Q: What does a learned potential, at 300 K with vibrations, on a structure that the potential relaxed and DFT didn't give for IrTaSi (Pnma)?
A: The volume at 300 K with vibrations by a learned potential is 14.65 Å³ per atom.
As measured, IrTaSi (Pnma) has a volume of 14.64 Å³/atom (diffraction).